DFT results

Measurements on Y2S3 (P21/m) find a band gap of 2.58 eV (monoclinic). Within HSE06, delta-diyttrium trisulfide [P2$_{1}$/m] is found to have a calculated minimum vertical gap between the valence and conduction bands of 2.38 eV.
Ga2Si2O7 [C2/c] was studied in HSE06, where its calculated minimum vertical gap between the valence and conduction bands equals 5.94 eV, its density equals 4.18 g/cm³ and its decomposition energy (negative if stable) equals 36 meV atom⁻¹.
Experiment gives LiGe2N3 (Cmc21) a band gap of 4.16 eV. LiGe2N3 [Cmc21] was studied in HSE06, where its calculated minimum vertical gap between the valence and conduction bands equals 4.43 eV, its density equals 4.87 g/cm³ and its decomposition energy (negative if stable) equals -114 meV atom⁻¹.
Within HSE06, CsSbO$_{3}$ [R$\bar{3}$] is found to have a calculated minimum vertical gap between the valence and conduction bands of 4.59 eV.
Within HSE06, BaSbO$_{2}$Br [Cmcm] is found to have a calculated minimum vertical gap between the valence and conduction bands of 3.91 eV.
When BeGeN2 (Pmc21) is measured, the band gap is 4.9 eV (powder, diffuse reflectance). Within r2SCAN, BeGeN2 [I-42d] is found to have a calculated minimum vertical gap between the valence and conduction bands of 3.84 eV.
Ca3Ga2Ge4O14 [C2] was studied in HSE06, where its calculated minimum vertical gap between the valence and conduction bands equals 5.08 eV.
TmCoO3 [Pnma] was studied in HSE06 (remark: 4f levels left out), where its calculated minimum vertical gap between the valence and conduction bands equals 3.31 eV and its calculated band gap with SOC equals 3.23 eV.
CuMg$_{3}$O$_{4}$ [I4/mmm] was studied in HSE06, where its calculated minimum vertical gap between the valence and conduction bands equals 1.88 eV.
TlYTe4 [P4/nbm] was studied in HSE06, where its calculated minimum vertical gap between the valence and conduction bands equals 1.62 eV.
Mg$_{5}$ZnO$_{6}$ [C2/m] was studied in HSE06, where its calculated minimum vertical gap between the valence and conduction bands equals 5.89 eV.
As measured, CuAlTe2 (I-42d) has a band gap of 2.06 eV (chalcopyrite, 300 K). Within HSE06, CuAlTe2 [I-42d] is found to have a calculated minimum vertical gap between the valence and conduction bands of 2.27 eV and a calculated band gap with SOC of 2.04 eV.
BaCoTeO$_{6}$ [P312] was studied in HSE06, where its calculated minimum vertical gap between the valence and conduction bands equals 3.07 eV.
ZnBeSe$_{2}$ [I$\bar{4}$2d] was studied in HSE06, where its calculated minimum vertical gap between the valence and conduction bands equals 3.61 eV.
CaMgS$_{2}$ [R$\bar{3}$m] was studied in HSE06, where its calculated minimum vertical gap between the valence and conduction bands equals 4.75 eV.
MgBe$_{2}$Se$_{3}$ [Cmc2$_{1}$] was studied in r2SCAN, where its calculated minimum vertical gap between the valence and conduction bands equals 4.08 eV.
Within HSE06, AlAsO$_{3}$ (aluminium arsenite) [Pnma] is found to have a calculated minimum vertical gap between the valence and conduction bands of 5.00 eV, a calculated band gap with SOC of 4.89 eV, a density of 5.08 g/cm³ and a decomposition energy (negative if stable) of 277 meV atom⁻¹.
Ba$_{2}$Ag$_{2}$Te$_{3}$ [C2/m] was studied in HSE06, where its calculated minimum vertical gap between the valence and conduction bands equals 2.05 eV.
In experiments on Sb2S3 (Pnma), the smallest direct gap is 1.72 eV (single crystal, optical absorption). Within HSE06, Sb$_{2}$S$_{3}$ (diantimony trisulfide) [P2$_{1}$/c] is found to have a calculated minimum vertical gap between the valence and conduction bands of 2.28 eV.
TlUO$_{3}$ [Pm$\bar{3}$m] was studied in HSE06, where its calculated minimum vertical gap between the valence and conduction bands equals 3.64 eV and its calculated band gap with SOC equals 3.14 eV.
CaScO(BO$_{3}$) [Pnma] was studied in HSE06, where its calculated minimum vertical gap between the valence and conduction bands equals 6.19 eV.
Within HSE06, YScO$_{2}$(O$_{2}$) [C2/m] is found to have a calculated minimum vertical gap between the valence and conduction bands of 5.44 eV, a calculated band gap with SOC of 5.28 eV, a density of 4.69 g/cm³ and a decomposition energy (negative if stable) of 93 meV atom⁻¹.
quartz-type BPO4 [P3121] was studied in HSE06, where its calculated minimum vertical gap between the valence and conduction bands equals 9.50 eV.
In the lab, GaSb0.5As0.5 (alloy, F-43m) shows a band gap of 0.81 eV. CuAu-ordered GaSb$_{0.5}$As$_{0.5}$ [P$\bar{4}$m2] was studied in HSE06, where its calculated minimum vertical gap between the valence and conduction bands equals 0.66 eV and its calculated band gap with SOC equals 0.46 eV.
Measurements on SiC (3C, F-43m) find a smallest direct gap of 6.0 eV (298 K). 27R-carborundum was studied in HSE06, where its calculated minimum vertical gap between the valence and conduction bands equals 4.20 eV.
Within HSE06+D3, chalcopyrite magnesium germanium diarsenide is found to have a calculated minimum vertical gap between the valence and conduction bands of 1.78 eV, a density of 4.33 g/cm³ and a decomposition energy (negative if stable) of 33 meV atom⁻¹.
Within HSE06+D3, ordered ZnSe$_{0.2}$S$_{0.8}$ [I$\bar{4}$m2] is found to have a calculated minimum vertical gap between the valence and conduction bands of 3.14 eV, a calculated band gap with SOC of 3.06 eV, a density of 4.48 g/cm³ and a decomposition energy (negative if stable) of 5 meV atom⁻¹.
Within HSE06, BaGeTeO$_{6}$ [P312] is found to have a calculated minimum vertical gap between the valence and conduction bands of 5.29 eV, a calculated band gap with SOC of 5.13 eV, a density of 5.47 g/cm³ and a decomposition energy (negative if stable) of -60 meV atom⁻¹.
LiSmTe$_{2}$ [R$\bar{3}$m] was studied in HSE06 (remark: 4f levels left out), where its calculated minimum vertical gap between the valence and conduction bands equals 2.72 eV.
As measured, AgAlSe2 (I-42d) has a band gap of 2.55 eV (chalcopyrite), a band gap of 2.5 eV and a density of 5.07 g/cm³ (chalcopyrite, X-ray). Within HSEsol, chalcopyrite silver aluminium diselenide is found to have a calculated minimum vertical gap between the valence and conduction bands of 2.24 eV, a calculated band gap with SOC of 2.19 eV, a density of 5.07 g/cm³ and a decomposition energy (negative if stable) of -64 meV atom⁻¹.
CdBe4Te5 [I-4m2] was studied in HSE06, where its calculated minimum vertical gap between the valence and conduction bands equals 2.50 eV.
ordered Sr$_{0.25}$Ca$_{0.75}$O [Pm$\bar{3}$m] was studied in HSE06, where its calculated minimum vertical gap between the valence and conduction bands equals 5.02 eV, its calculated band gap with SOC equals 4.98 eV, its density equals 3.83 g/cm³ and its decomposition energy (negative if stable) equals 41 meV atom⁻¹.